Calculated properties

| formula | symmetry | case | measured | theory | result |
|---|---|---|---|---|---|
| hexagonal EuYRu4Al6 | P6/mmm | - | - | MACE-MPA-0 (machine-learned potential) | ΔEf -0.52 eV per atom |
| orthorhombic TiSnS4 | Imma | (001) plane strained biaxially by -4.5% | - | DFT (PBE) | cell volume per atom 21.3 Å^3/atom |
| RuCuAl2 | P4/mmm | - | - | SevenNet-0 (machine-learned potential) | G_Hill 29.58 GPa; VRH Young's modulus 83.86 GPa; elastic stiffness coefficient c11 215.3 GPa; elastic stiffness coefficient c12 129.9 GPa; elastic stiffness coefficient c13 149.4 GPa; elastic stiffness coefficient c33 252.9 GPa |
| hexagonal TaMoCo6 | P-6m2 | - | - | MACE-MPA-0 (machine-learned potential) | ΔEf -0.13 eV per atom |
| cubic LiAg2Al | Fm-3m | - | - | DFT (PBE) | density of states N(E) averaged over approximately EF ± 0.2 eV 0.268 states/eV per atom; ⟨vF⟩ 12.23 10⁵ m/s |
| rhombohedral LaYAl2S6 | R32 | (0001) plane strained biaxially by +1.2% | - | DFT (PBEsol) | computed energy gap 1.34 eV |
| cubic Tb4Mn7Si6 | Im-3m | - | - | DFT (PBE) | a 8.281 Å |
| cubic SrRuO3 | Pm-3m | - | SrRuO3 (Pnma): ordered moment 1.4 μB (for Ru, at a low temperature, by neutron diffraction, on a powder) | DFT (PBE) | density of states N(E) averaged over approximately EF ± 0.2 eV 0.466 states/eV per atom; DOS spin polarization near EF -1.09 %; maximum site-projected spin moment 1.238 μ_B |
| cubic silicon | Pm-3m | at 5 GPa | - | DFT (PBEsol) | density of states N(E) averaged over approximately EF ± 0.2 eV 0.408 states/eV per atom; ⟨vF⟩ 13.30 10⁵ m/s |
| monoclinic HfZr2TiO8 | Pm | - | - | DFT (PBEsol) | effective mass of electrons 1.18 m_0 |
| hexagonal tantalum carbide | P63mc | - | TaC (Fm-3m): volume 11.04 Å³/atom (diffraction) | DFT (PBEsol) | cell volume per atom 13.7 Å^3/atom |
| L10 NiFe | P4/mmm | (001) plane strained biaxially by +2.4% | unstrained NiFe (P4/mmm): volume 11.49 Å³/atom (diffraction) | DFT (PBEsol) | cell volume per atom 11.1 Å^3/atom |
| tetragonal Al2NP | P-4m2 | fixed Ga2NP cell | - | DFT (r2SCAN) | incompressibility 111 GPa |
| defect chalcopyrite mercury gallium selenide | - | (110) plane strained biaxially by -1% | - | GLLB-SC | effective mass of electrons 0.14 m_0 |
| MgTe | F-43m | - | band gap 3.67 eV (2 K) | GW (G0W0 from PBEsol) | computed energy gap 3.59 eV |
| tetragonal ZrTiGe2 | P4/mmm | - | - | DFT-LDA | cell volume per atom 17.9 Å^3/atom |